Simulation summary

Q: What does r2SCAN+U give for the (100) surface of Ba2Ti6O13 (space group C2/m) (ending in O over Ba, from the bulk band edges)?
A: The EA is 3.1 eV.

Task: estimate the r2SCAN result for GdScO3 (space group P63/mmc, No. 194).
Answer: E_hull 42 meV atom⁻¹, E_coh 7.07 eV atom⁻¹ and crystallographic density Dx 5.98 g/cm³
Experiment gives GdScO3 (perovskite, Pnma) a density of 6.638 g/cm³ (from unit-cell volume).

Q: What does r2SCAN give for a random substitutional alloy of CuB0.25Ga0.75S2 (space group I-42d, No. 122)?
A: The mean atomic volume is 17 Å³ per atom.

Q: What does r2SCAN give for the (001) surface of Sc4GeS2 (space group Cmcm) (ending in S over Sc and ScGe)?
A: The work function Φ is 4.3 eV.

Q: What does r2SCAN+U give for a random substitutional alloy of Mn0.75V0.25O2 (space group P42/mnm, No. 136)?
A: The mean atomic volume is 9 Å³ per atom.

Task: estimate the r2SCAN+rVV10 result for Sr2In3Bi3(010) surface (space group Pmmm, No. 47) (terminated by 2 In (out of In3Bi), with Sr2Bi2 beneath).
Answer: work function Φ 4.1 eV

Q: What does r2SCAN with HSE06 band edges give for Ga vacancy in Ga3AlN4 (space group Cm) (site 2a at 0.25 0 0.58)?
A: The ZPL energy for electron capture by the 0 charge state is 2.12 eV, the dFC (electron capture, initial charge state 0) is 0.44 eV, the mean phonon energy ħω for electron capture at q = 0 is 60 meV, the lower limit on the Huang–Rhys factor for electron capture by a center of charge 0 is 7.4, the classical ΔEb for nonradiative electron capture at charge 0 is 1.59 eV and the peak emission energy Eem for electron capture at charge 0 (if radiative) is 1.68 eV.

Task: estimate the r2SCAN result for YCu2O4(111) surface (space group C2/c, No. 15) (O-terminated, with YO beneath, from the bulk band edges).
Answer: VBM depth below vacuum 5.2 eV

Q: What does r2SCAN with HSE06 band edges give for sulfur incorporated on the fluorine sublattice (S_F) in Ba3AlF9 (space group Pnma, No. 62) (4c site (0.36, 0.25, 0.65)) (remark: further charges may be stable)?
A: The ZPL energy for electron capture by the 0 charge state is 4.78 eV, the dFC (electron capture, initial charge state 0) is 1.40 eV, the mean phonon energy ħω for electron capture at q = 0 is 36 meV, the lower limit on the Huang–Rhys factor for electron capture by a center of charge 0 is 38.6, the classical ΔEb for nonradiative electron capture at charge 0 is 2.03 eV and the peak emission energy Eem for electron capture at charge 0 (if radiative) is 3.37 eV.

Q: What does r2SCAN with HSE06 band edges give for Na vacancy in Na5Hf2F13 (space group C2/m) (site 4i at 0.16 0 0.43, in the growth that favours it most) (remark: further charges may be stable)?
A: The formation energy at the VBM for charge state 0 is 0.83 eV and the formation energy at the VBM for charge state -1 is 3.60 eV.

Q: What does r2SCAN+rVV10 give for GeTe(001) surface (space group Pnma, No. 62) (Ge-terminated, with 2 Te beneath, from the bulk band edges)?
A: The EA is 4.1 eV.
Measurements on GeTe (R3m) find an electron affinity of 4.2 eV (2e+20 carriers per cm³, from Al-Al2O3-GeTe junction, tunnelling).

Task: estimate the HSE06 result for silicon incorporated on the zinc sublattice complexed with silicon incorporated on the zinc sublattice (Si_Zn–Si_Zn) in B4 ZnO (remark: Si_Zn–Si_Zn(+4) may not be converged; shallow levels aren't counted).
Answer: charge state stable across the entire band gap 4 e

Q: What does r2SCAN with HSE06 band edges give for Ag2SeO3 (space group P21/c, No. 14)?
A: The n-type pinning energy below the conduction band minimum is 1.36 eV.

Task: estimate the r2SCAN result for a gallium substitutional complexed with an aluminum substitutional (Ga_Si–Al_Si) in diamond cubic Si.
Answer: binding energy for Al_Si^-1 + Ga_Si^-1 -> (Al_Si–Ga_Si)^-2 (energy released on pairing) -0.64 eV

Q: What does r2SCAN with HSE06 band edges give for interstitial oxygen (O_i) in NdMoO4Br (space group P-1, No. 2) (in the growth environment that most promotes this defect) (remark: further charges may be stable)?
A: The formation energy at the VBM for charge state 0 is 3.38 eV, the formation energy at the VBM for charge state -1 is 4.98 eV and the formation energy at the VBM for charge state -2 is 6.34 eV.

Task: estimate the HSE06 result for a random substitutional alloy of Bi2Fe3.5Al0.5O9 (space group Pbam, No. 55).
Answer: theoretical Eg 3.6 eV

Q: What does r2SCAN+rVV10 with HSE06 band edges give for iron incorporated on the zinc sublattice (Fe_Zn) in AgZnInTe3 (space group Cm, No. 8)?
A: The (0/-1) charge transition level above the VBM is 0.89 eV and the (0/-1) charge transition level below the CBM is 0.13 eV.

Q: What does r2SCAN with HSE06 band edges give for antisite fluorine on the oxygen sublattice (F_O) in Pb2(SO4)F2 (space group C2/c, No. 15) (at (0.09, 0.36, 0.29), Wyckoff 8f, defect E_form minimized over allowed chemical potentials)?
A: The formation energy (EF = Eg/2) is 0.57 eV.

Task: estimate the r2SCAN with HSE06 band edges result for a phosphorus-site vacancy (V_P) in SrCa4P8 (space group C2/m, No. 12) (on the 4i (0.45, 0, 0.34) site).
Answer: (+1/0) charge transition level above the VBM 1.84 eV and (+1/0) charge transition level below the CBM 0.03 eV

Q: What does r2SCAN+rVV10 give for As2SeS2(100) surface (space group P21/c, No. 14) (S-terminated, with As beneath)?
A: The theoretical Eg(surface) is 1.23 eV.

Task: estimate the HSE06 result for tin incorporated on the gallium sublattice complexed with manganese incorporated on the gallium sublattice (Sn_Ga–Mn_Ga) in wurtzite GaN.
Answer: binding energy for Mn_Ga^+1 + Sn_Ga^+1 -> (Mn_Ga–Sn_Ga)^+2 (energy released on pairing) -0.35 eV, binding energy for Mn_Ga^0 + Sn_Ga^+1 -> (Mn_Ga–Sn_Ga)^+1 (energy released on pairing) 0.08 eV and binding energy for Mn_Ga^-1 + Sn_Ga^+1 -> (Mn_Ga–Sn_Ga)^0 (energy released on pairing) 0.47 eV

Q: What does r2SCAN give for BaReH9(11-24) surface (space group P63/mmc, No. 194) (terminated by a half-occupied layer of H, with H, a half-occupied layer of H, a half-occupied layer of H and BaReH beneath)?
A: The displacement of surface hydrogen atoms away from the middle of the slab is -0.01 Å.

Q: What does r2SCAN+rVV10 give for Rb2AgAs3Se6 (space group P21/c, No. 14)?
A: The mean atomic volume is 29 Å³ per atom.
Experimentally, it has a volume of 29.29 Å³/atom (diffraction).

Task: estimate the DD-RSH-CAM result for the hydrogen interstitial (H_i) in Sc2WO6 (space group P42/mnm, No. 136) (remark: further charges may be stable).
Answer: (+1/0) charge transition level above the VBM 3.77 eV and (+1/0) charge transition level below the CBM 1.10 eV

Task: estimate the DD-RSH-CAM result for Li on Mg's site in Mg2GaSbN4 (space group Pmn21) (remark: further charges may be stable).
Answer: (+1/0) charge transition level above the VBM 0.36 eV, (+1/0) charge transition level below the CBM 2.86 eV, (0/-1) charge transition level above the VBM 1.42 eV and (0/-1) charge transition level below the CBM 1.80 eV

Q: What does r2SCAN+rVV10 give for Sr2ScGaTe5(010) surface (space group Cmc21, No. 36) (ScTe-terminated, with Te beneath)?
A: The energy of occupied surface states above the valence band maximum is 0.28 eV and the azimuthally averaged tensile surface stress is 0.6 N/m.

Task: estimate the r2SCAN result for Sr2Pt3O8(0001) surface (space group R-3m, No. 166) (Sr-terminated, with 3 O beneath).
Answer: displacement of surface strontium atoms away from the middle of the slab -0.34 Å

Task: estimate the HSE06 result for B on Ge's site next to N on Ge's site in diamond-cubic Ge (space group Fd-3m).
Answer: metastable (-2/-3) charge transition level above the VBM 0.53 eV and metastable (-2/-3) charge transition level below the CBM 0.22 eV

Task: estimate the r2SCAN+rVV10 result for ordered W0.25Mo0.75Se2 (space group P-6m2, No. 187).
Answer: mean atomic volume 21 Å³ per atom

Q: What does HSE06 give for a random alloy of ZnSnAs0.5P1.5 (space group I-42d)?
A: The theoretical Eg is 1.5 eV.

Task: estimate the r2SCAN result for a random alloy of Gd0.75Y1.25WO6 (space group P212121).
Answer: E_form -3.3 eV atom⁻¹

Task: estimate the r2SCAN result for wurtzite-stannite Cu2CdGeS4(120) surface (Ge-terminated, with CuS beneath).
Answer: energy of occupied surface states above the valence band maximum 0.15 eV and azimuthally averaged tensile surface stress 0.0 N/m